Q: What does DFT (r2SCAN) give for CdMn3S4 in Cmmm?
A: The atomic volume is 18.1 Å^3/atom.

Task: estimate the r2SCAN+rVV10 result for MnBr2 in C2/m.
Answer: calculated direct gap Eg^dir 2.63 eV
Measurements on MnBr2 (P-3m1) find a band gap of 4.4 eV (film, 1 layer, 1.7 K, scanning tunnelling spectroscopy).